{"formula": "Cu₂ZnSiSeS₃", "sg": "Pc", "xc": "hybrid DFT (HSE06)", "calculated energy band gap [eV]": 2.8}
{"formula": "wolframite-type MnMoO4", "sg": "P2/c", "xc": "r2SCAN+rVV10", "calculated density [g/cm^3]": 5.39, "E_compound − E_competing phases [meV atom⁻¹]": -74, "cohesive energy [eV atom⁻¹]": 5.68, "measured": "MnMoO4 (monoclinic, C2/m): density 4.05 g/cm³ (298 K)"}
{"formula": "spinel CdFe₂O₄", "sg": "Fd3̄m", "case": "(1 0 0) facet", "xc": "r2SCAN+U", "remark": "may be polar", "surface energy [J/m2]": 1.4}
{"formula": "Ba₂MgO₃", "sg": "C2/c", "case": "(0 1 0) facet", "xc": "the study of adsorption in HSE06 (starting from r2SCAN's structures)", "HSE06 adsorption energy of F [eV]": 0.22}
{"formula": "Ga₈P₈PoSe₃₁", "sg": "P1", "case": "(1 1̄ 1) facet", "xc": "r2SCAN+rVV10", "surface energy [J/m2]": 0.2}
{"formula": "MgHg2Te3", "sg": "Cc", "case": "(010) surface", "xc": "r2SCAN+rVV10", "surface energy [J/m2]": 0.3}
{"formula": "CaCoSi₂O₆ pyroxene", "xc": "r2SCAN+U", "atomic volume [Å^3/atom]": 11, "measured": "volume 11.09 Å³/atom (diffraction)"}
{"formula": "Sc₆SbS₄", "sg": "Cmcm", "xc": "r2SCAN+rVV10", "calculated energy band gap [eV]": 0.0}
{"formula": "Hg2GeTe4", "sg": "I-4", "case": "neutral Te vacancy", "xc": "DFT (r2SCAN)", "vacancy-induced change in total magnetic moment [μB]": 0.00}
{"formula": "Nb₅Mo", "sg": "P4/mmm", "case": "dilute Cu impurity", "xc": "DFT (r2SCAN)", "solution energy of Cu [eV]": 0.33, "enthalpy of solution of Cu at saturation [eV]": 0.36, "volume change per Cu solute atom [Å³]": -2.5, "excess of the dissolution enthalpy at saturation over its element-referenced value [eV]": 0.03}
{"formula": "Sc₄PdZn₃", "sg": "P4/mmm", "xc": "DFT (r2SCAN)", "calculated density [g/cm^3]": 5.46, "E_compound − E_competing phases [meV atom⁻¹]": 0, "cohesive energy [eV atom⁻¹]": 3.61, "total density of states (TDOS) at E_F [per eV per atom]": 0.70}
{"formula": "HfTa₅C₅", "sg": "C2/m", "xc": "DFT (r2SCAN)", "rigidity modulus [GPa]": 184, "Young modulus [GPa]": 455}
{"formula": "LaMg₂Cu₉", "sg": "P6₃/mmc", "xc": "DFT (r2SCAN)", "net spin moment [μB/atom]": 0.0}
{"formula": "Ge₃As₂Te₆", "sg": "R3̄m", "xc": "DFT (r2SCAN)", "calculated density [g/cm^3]": 6.13, "E_compound − E_competing phases [meV atom⁻¹]": 60, "cohesive energy [eV atom⁻¹]": 2.80, "measured": "density 6.29 g/cm³ (trigonal, X-ray density)"}
{"formula": "Sc₇Au₂Te₂", "sg": "Imm2", "xc": "r2SCAN+rVV10", "formation energy from the elements [eV atom⁻¹]": -0.9}
{"formula": "V₂P", "sg": "Pnma", "xc": "r2SCAN+rVV10", "formation energy from the elements [eV atom⁻¹]": -0.9}